First-principles data

Task: estimate the DFT-r2SCAN result for orthorhombic Ti$_3$Pd$_4$In (Pmma).
Answer: volume 16.0 Å³/atom

Q: What does DFT-r2SCAN give for monoclinic Rh$_3$SnTe$_5$ (P2/m)?
A: The volume is 23.6 Å³/atom.

Task: estimate the DFT-r2SCAN result for Pd2RhSn (P4/mmm).
Answer: volume 15.7 Å³/atom

Q: What does r2SCAN+rVV10 give for orthorhombic ordered AuI$_{0.25}$Cl$_{0.75}$ (Cmm2)?
A: The volume is 26.2 Å³/atom.

Q: What does r2SCAN+U+rVV10 give for Rb2TlTiCl6 (Pmmn)?
A: The volume is 31.9 Å³/atom.

Task: estimate the DFT-r2SCAN result for triclinic LiHg$_2$CdF$_8$ (P$\bar{1}$).
Answer: volume 13.2 Å³/atom

Q: What does DFT-r2SCAN give for tetragonal Rh$_2$TaIn (I4/mmm)?
A: The volume is 16.0 Å³/atom.

Q: What does DFT-r2SCAN give for tetragonal Cu$_{12}$Au$_3$Zn (P4/mmm)?
A: The volume is 12.8 Å³/atom.

Q: What does r2SCAN+rVV10 give for orthorhombic CsLaTeBr$_2$ (Cmcm)?
A: The volume is 41.6 Å³/atom.

Task: estimate the DFT-r2SCAN result for Rh6Zn2B (Fm-3m).
Answer: volume 13.2 Å³/atom

Q: What does DFT-r2SCAN give for tetragonal Pd$_5$AgAs (P4/mmm)?
A: The volume is 16.0 Å³/atom.

Task: estimate the DFT-r2SCAN result for orthorhombic NiCu$_3$ (Pmmm).
Answer: volume 11.1 Å³/atom

Q: What does r2SCAN+rVV10 give for C11H14O2S (P21)?
A: The volume is 8.7 Å³/atom.

Task: estimate the r2SCAN+rVV10 result for monoclinic Cs$_2$PaI$_4$Br$_2$ (C2/m).
Answer: volume 43.2 Å³/atom

Q: What does r2SCAN+rVV10 give for trigonal TlPbNdBr$_6$ (P$\bar{3}$1c)?
A: The volume is 38.0 Å³/atom.

Task: estimate the DFT-r2SCAN result for tetragonal Mo$_2$Mn$_5$SiB$_2$ (P4/mbm).
Answer: volume 11.3 Å³/atom

Q: What does DFT-r2SCAN give for tetragonal SrCa$_2$Au$_3$ (P4/mmm)?
A: The volume is 24.8 Å³/atom.

Q: What does DFT-r2SCAN give for monoclinic Fr$_2$SrNb$_2$O$_7$ (C2/m)?
A: The volume is 17.1 Å³/atom.

Task: estimate the DFT-r2SCAN result for tetragonal CaRh$_2$Zn$_2$B (P4/mmm).
Answer: volume 15.8 Å³/atom

Q: What does r2SCAN+rVV10 give for triclinic C$_{22}$H$_{28}$K$_2$O$_{14}$ (P$\bar{1}$)?
A: The volume is 9.4 Å³/atom.

Q: What does r2SCAN+rVV10 give for monoclinic KNaAuBi (P2$_1$/m)?
A: The volume is 29.8 Å³/atom.

Task: estimate the r2SCAN+rVV10 result for triclinic C$_{14}$H$_{18}$Br$_2$N$_2$ (P1).
Answer: volume 10.1 Å³/atom
As measured, it has a volume of 10.66 Å³/atom (298 K, diffraction).

Q: What does DFT-r2SCAN give for cubic CeMgZn$_2$ (Fm$\bar{3}$m)?
A: The volume is 21.1 Å³/atom.
As measured, it has a volume of 21.77 Å³/atom (295 K, diffraction).

Task: estimate the DFT-r2SCAN result for tetragonal Cu$_2$NiBS$_4$ (I$\bar{4}$).
Answer: volume 15.5 Å³/atom